1. Al₃Zr₅B (space group No. 193): r²SCAN volumetric mass density 5.34 g/cm3, formation energy ΔE_cp relative to the most competing phases 59 meV per atom, cohesion energy 5.56 eV/atom, N(E_F) 0.70 per eV per atom
2. Pt₂NaK₃C₄ (space group No. 186): r²SCAN average volume per atom 22 A^3/atom
3. Ta2WAu2 (space group I4/mmm), no spin: r²SCAN E_form -0.2 eV/atom
4. NiTc2O8 (space group C2/c): HSE06 computed band gap E_g 4.1 eV
5. Y8Th3Co6Cd2 (space group Cm): PBE volumetric mass density 7.23 g/cm3, formation energy ΔE_cp relative to the most competing phases 94 meV per atom, cohesion energy 4.60 eV/atom, N(E_F) 0.95 per eV per atom
6. CsMnBr4 (space group R-3): r2SCAN+U E_form -1.3 eV/atom
7. Rb3W2Br9 (space group R3m): r2SCAN+rVV10 average volume per atom 31 A^3/atom
8. YB₄ (space group No. 127), compare: elements: PBE DFT-PBE atomic volume 10.15 A^3/atom, formation energy (DFT-PBE) -0.601 eV/atom [experiment: volume = 10.16 Å³/atom (diffraction), formation enthalpy = -261.7 kJ/mol (UB4 type, 298 K, reaction calorimetry with Pt)]
9. ZrCaSe₂ (space group No. 194): HSE06 computed minimum direct band gap 0.97 eV, volumetric mass density 5.35 g/cm3, formation energy ΔE_cp relative to the most competing phases 187 meV per atom
10. KMo2F7 (space group Fm-3m), transition: Néel: r2SCAN+U fit to orders Curie-Weiss temperature from energy mapping -376 K, magnon bandwidth from energy mapping 64 meV, spin-wave velocity (total-energy mapping) 22.6 km s⁻¹
11. ZnSrCl₄ (space group No. 88): PBE volumetric mass density 3.11 g/cm3, formation energy ΔE_cp relative to the most competing phases 14 meV per atom, cohesion energy 3.26 eV/atom
12. LaH₂I (space group No. 164): DD-r2SCANH with spin-orbit coupling difference between the lowest direct and fundamental band gaps (E_dir − E_g) in DD-r2SCANH 0.51 eV